DFT results

chalcopyrite AgAlS2 (I-42d, no. 122), +1.2% biaxial strain in the (110) plane / PBEsol (remark: without LO-TO splitting) / highest-frequency Γ mode without LO–TO splitting 428 1/cm
clausthalite (PbSe) / PET-OMAD-S (machine-learned potential) / compression modulus 48 GPa; vs experimental value: bulk modulus = 47.9 GPa (rock salt, 298 K, high-pressure neutron powder diffraction)
ZrPt2O6 (P-31m, no. 162) / HSE06 / calculated E_gap 3.12 eV
TlF (P4/nmm, no. 129), at 1 GPa / r2SCAN+rVV10 / ΔV/V_0 -3.523 %
TiV2C2 (R-3m, no. 166) / PBEsol / lowest zone-center optical phonon frequency (negative if imaginary) 164.6 1/cm
9R-BaRuO3 (R-3m), -1.6% uniaxial strain along [0001] / r2SCAN / unit-cell edge length a 5.777 Å / lattice parameter c 21.21 Å / theoretical density 6.982 g/cm^3 / average nearest-neighbor distance 2.166 Å / shortest Ru–neighbor distance in the first coordination shell 1.965 Å / longest Ru–neighbour distance in the first coordination sphere 2.000 Å; vs experimental value: unstrained BaRuO3 (R-3m): a = 5.755, c = 21.621 Å (diffraction)
Ba2SnO4 (Pbam, no. 55) / PBEsol (remark: without LO-TO splitting) / highest-frequency Γ mode without LO–TO splitting 564 1/cm
PtNiTe4 (C2/m) / rVV10 / compression modulus 53 GPa
RhNi3Al4 (Im-3m) / rMS-RPBEl / average DOS within approximately ±0.2 eV of the Fermi level 0.552 states/eV per atom
PtPd2Al (P4/mmm, no. 123) / r2SCAN / lowest zone-center optical phonon frequency (negative if imaginary) 108.8 1/cm
1T-PtS2 (P-3m1) / rVV10 (remark: without LO-TO splitting) / highest-frequency Γ mode without LO–TO splitting 319 1/cm; vs experimental value: PtS2 (P-3m1): highest zone-centre phonon = 343 cm⁻¹ (film, Raman)
perovskite KTaO3, started as P4mm / LDA / modulus of rigidity (Hill average) 134.8 GPa / Hill Young's modulus E_H 335.7 GPa / elastic tensor component C11 495.6 GPa / elastic tensor component C12 81.83 GPa / elastic tensor component C44 100.5 GPa; vs experimental value: shear modulus = 124 GPa, Young's modulus = 316 GPa, C11 = 434.4 GPa (cubic perovskite, single crystal, Brillouin scattering), C12 = 102.7 GPa (cubic perovskite, single crystal, Brillouin scattering), C44 = 107.1 GPa